r²SCAN run on rhombohedral Ce₂Zn₁₇ [R-3m] finished: V/N = 16.0 A^3/atom; vs observed: volume = 16.68 Å³/atom (diffraction)
r2SCAN+rVV10 run on CsInGa2Cl8 [P-3] finished: V/N = 31.0 A^3/atom
r2SCAN+U run on CuNbO3Cl [P-1] finished: V/N = 14.5 A^3/atom
r²SCAN run on monoclinic Na₃Bi₂ScS₆ [C2/m] finished: V/N = 22.7 A^3/atom
r2SCAN+U run on monoclinic Cu₂O(SeO₄) [C2/c] finished: V/N = 11.6 A^3/atom
r2SCAN+rVV10 run on tetragonal Rb₄Mg₃Cl₁₀ [I4/mmm] finished: V/N = 26.0 A^3/atom
r2SCAN+rVV10 run on rhombohedral Rb₃CeTb₃Se₈ [R-3m] finished: V/N = 32.3 A^3/atom
r²SCAN run on SrAgF4 [I41/a] finished: V/N = 14.9 A^3/atom
r²SCAN run on Ca8Rh3Pt2 [Cmmm] finished: V/N = 25.2 A^3/atom
r2SCAN+rVV10 run on orthorhombic FrEuSiS₄ [P2₁2₁2₁] finished: V/N = 28.0 A^3/atom
r²SCAN run on tetragonal LaPt₂SnSb [P4/nmm] finished: V/N = 22.7 A^3/atom
r2SCAN+rVV10 run on cubic FrPaTe₃ [Pm-3m] finished: V/N = 41.5 A^3/atom